Simulation summary

Compound & Space group & System & Functional & Remark & Result & expt. \\
\hline
rhombohedral LaAlO3 & - & hydrogen interstitial defect (H_i), in its lowest form at each charge & HSE06 & not checked against measurements & (1-/1+) thermodynamic transition level above the valence band edge 4.31 eV & - \\
Zr(OMe)4 adsorbed on hydroxylated α-Al2O3(0001), with 15.3 bridging OH per nm² & - & coverage 0.73 per nm², intact & ωB97M-V//r2SCAN+rVV10 & not checked against measurements; counts from the monomer, though the vapour can be largely dimers & E_ads (negative for stable adsorption) -1.86 eV & - \\
single C atom inserted into amorphous TiSi & - & mean over cells, without zero-point energy & r2SCAN & not checked against measurements; for H in metallic glasses such barriers are mostly above the measured ones; a learned potential made the glass & activation energy of permeation (per atom, from diamond) 1.50 eV; Ea,diff 2.27 eV & - \\
Ti adatom on Cu(110) & - & - & RPBE & the same calculation in r2SCAN+rVV10 missed its lab check on metal adatoms; the adatom is metastable, as it's lower once it enters or rearranges the surface & atomic adsorption energy with respect to the isolated atom (negative means binding) -3.586 eV & - \\
wurtzite AlN with Mg on 25% of the cation sites and Ta on 12.5% of the cation sites & - & (0001) film at -3% biaxial strain, one quasi-random Al30Mg12Ta6N48 cell, single domain & PBEsol & not checked against measurements & e33 1.31 C m⁻²; e31 -0.73 C m⁻²; e15 -0.55 C m⁻²; effective piezoelectric stress coefficient e31,f of a clamped film -1.24 C m⁻² & - \\
vacuum-separated Hf0.5Zr0.5O2 (010) slab containing 6 cation planes and constructed from the non-centrosymmetric orthorhombic structure (space group Pca2_1) & - & polar axis c, Hf and Zr in alternate planes, with 2 × (O replaced by 2 F) on each face per 27 Å² cell & HSE06 on r2SCAN+rVV10 geometries & this method missed its lab check; it may have no barrier to the lower form; only metastable; the k-mesh can miss a band edge & IP (bulk VBM, average of both sides) 8.54 eV & - \\
Si2N2O & Cmc21 & O on N's site next to interstitial H, charge +1, spin 1/2, about C1 symmetry, nucleus: O with 2 Si at 1.61 to 1.62 Å, 2.42 Å from the atom with the most spin & PBEsol on HSE06 geometries & this charge is never the stable one & ¹⁷O isotropic hyperfine coupling constant -16.6 MHz; anisotropic ¹⁷O hyperfine coupling constant b (A∥ = a + 2b) -3.95 MHz; ¹⁷O quadrupolar coupling constant CQ -5.01 MHz; spin density integrated over the atom's Voronoi cell 0.024 electrons & - \\
W (110), bare & - & reaction [C2H5S]* + HfCl4 → Cl* + [C2H5S]HfCl3* at a full inhibitor layer of diethyl sulfide (bound by Et2S → C2H5S* + C2H5*; 2.7 per nm²), 1.48 nm² cell & optB88-vdW//r2SCAN+rVV10 & not checked against measurements; an unconfirmed saddle & energy of the transition state with respect to the separated reactants -0.53 eV & - \\
clean (100) facet of the cubic polymorph of TaN (distorted structure) & - & F atom (bonded to C; one of 6 alike) of intact adsorbed hexafluoroacetylacetone (enol), coverage 0.65 per nm² & PBEsol ΔSCF on r2SCAN+rVV10 geometries & its lab check passed, but had no case like this; the thin slab distorts; the surface is metastable, as it has a lower form; the slab is probably too thin, so it may be 0.4 eV off & F 1s binding energy (referenced to the Fermi level, calibrated to one measured line) 688.21 eV & - \\
quartz (SiO2) & #154 & oxygen–germanium defect pair (O_i–Ge_Si), charge 0, C1 symmetry & RPBE at r2SCAN's lattice & - & O-O bond distance at the defect site 1.494 angstrom & - \\
β-Si3N4(0001) with 6.0 OH/nm² and 6.0 NH/nm² & - & HfI4 adsorbed, 1.50 nm² cell & r2SCAN+rVV10 & includes a surface proton's move; the slab has a lower form & dipole moment change per cell upon adsorption (positive end outward = positive) -0.08 e Å; ZPE correction to the adsorption energy 0.04 eV; adsorption entropy ΔS_ads at 250 °C and 1 bar, harmonic approximation -203 J/(mol K) & - \\
Rh2Si & #62 & silicon antisite on the rhodium site (Si_Rh), the 4c Rh site whose nearest neighbor is Si at 2.47 Å & RPBE + dilute-defect thermodynamics & not checked against measurements & low-T effective defect formation energy, E_f^eff, for the on-stoichiometry crystal 2.56 eV & - \\
H2 as a molecular interstitial in an amorphous oxide with cation composition In:Zn = 1:5 & - & mean over sites beside voids & DD-PBE0 & a learned potential made the glass; not checked against measurements & minimum ΔE‡ for H2 → M–H + OH in one hop (charge state 0) 0.47 eV; smallest site-to-site hopping barrier of H2 (one hop, charge 0) 0.69 eV & - \\
gas-phase reaction Si(NMe2)3(acac) → Si(NMe2)2(acac) + NMe2 & - & acac: acetylacetonato & r2SCAN-D4//PBE0-D3(BJ) & not checked against measurements & DH_298 (bond dissociation enthalpy) 168.5 kJ mol⁻¹ & - \\
InSb & #216 & coherent twin boundary on (111), a rotation twin, under 3% tensile strain along the plane's normal, counting the work against that constant stress & r2SCAN & - & expansion normal to the fault plane 0.00 angstrom; electron potential-energy step across the fault, towards the cation face -0.003 eV & - \\
the reaction Mo(OH)Cl4* → MoCl4* + OH* on Si-terminated hexagonal MoSi2(10-11) & - & - & optB88-vdW//rev-vdW-DF2 & the same calculation in rev-vdW-DF2 missed its lab check; the surface itself rearranges & activation barrier relative to the adsorbed reactant 0.74 eV & - \\
L12 Al3Sc & - & - & RPBE//rev-vdW-DF2 & - & heat of formation -0.44 eV/atom & formation enthalpy -174 kJ/mol (L12 ordered cubic, 300 K) \\
aluminum vacancy on the aluminum-terminated (111) face of C15-type Al2Lu & - & ideal cut, lowest-energy termination & r2SCAN & this method missed its lab check on pure metals' adatoms & migration energy 0.79 eV; ΔEf + ΔEm for diffusive transport, stoichiometric crystal at 300 °C 1.83 eV & - \\
SnO2 & #136 & slip by [001] on (010), between atomic planes 0.92 Å apart & r2SCAN & - & Burgers vector magnitude of the slip 3.201 angstrom & - \\
H-transfer step from adsorbed SiHCl2 to the Ni(111) surface, SiHCl2* → SiCl2* + H* & - & - & harmonic transition-state theory on optB88-vdW//rev-vdW-DF2 & the same calculation in rev-vdW-DF2 missed its lab check on barriers; the saddle is mainly another motion than the bond's breaking & decadic logarithm of the forward rate coefficient in s⁻¹ at 200 °C 12.1; decadic logarithm of the forward rate coefficient in s⁻¹ at 300 °C 12.2; decadic logarithm of the forward rate coefficient in s⁻¹ at 400 °C 12.2; log10 of the reverse rate constant in s⁻¹ at 300 °C, per site at unit coverages 6.8 & - \\
a shorted capacitor of polar (Pca21) HfO2 (001) between VO2-ended SrVO3(001) electrodes & - & 8 cation planes thick, cubic perovskite SrVO3 strained to fit the film, abrupt single-domain model, polarization counted from cubic fluorite, at the interface that the polarization points toward & r2SCAN+rVV10 & not checked against measurements; the electrode is strained by up to 7.2%; an electrode reconstructed & number of contacts from film Hf to electrode V, normalized by interface area 30.6 per nm²; minimum Hf(film)–V(electrode) interatomic distance d_min 2.99 angstrom; average Hf–V contact length (Hf in the film, V in the electrode) 3.29 angstrom; number of contacts from film Hf to electrode Sr, normalized by interface area 7.6 per nm²; minimum Hf(film)–Sr(electrode) interatomic distance d_min 4.14 angstrom; average Hf–Sr contact length (Hf in the film, Sr in the electrode) 4.16 angstrom & - \\
gas-phase abstraction reaction of WOF4 with CH3 to give WOF3 and CH3F & - & - & PBE0-D3(BJ)//ωB97X-D3(BJ) & the same calculation in ωB97M-V missed its lab check on transition metals' reaction enthalpies; strong spin-orbit coupling is left out & enthalpy change from reactants to products at 298 K 72.4 kJ mol⁻¹ & - \\
amorphous InGaZnO4 of low density (5.53 g/cm³) & - & O atom (bonded to 2 In and 1 Zn; to 3 In without the defect; 2.87 Å from the defect) at an O vacancy holding one H (charge -1; as H on metal; the missing O was bonded to 3 In and 1 Ga; nearest metals Ga at 1.9 Å, In at 2.6 Å, In at 2.7 Å, In at 3.1 Å and Ga at 3.2 Å) & LAK on r2SCAN geometries & such values missed their lab check; a learned potential made the glass; metals trap two of the electrons, and in HSE06 such forms are almost never as stable as charge +1; includes a lasting rearrangement of the glass & C_Q(¹⁷O) 2.65 MHz & - \\
single Ru adatom on monolayer h-BN & - & - & PBEsol & the same calculation in r2SCAN+rVV10 missed its lab check on barriers & hopping diffusion barrier E_hop along the lowest-barrier direction 0.496 eV & - \\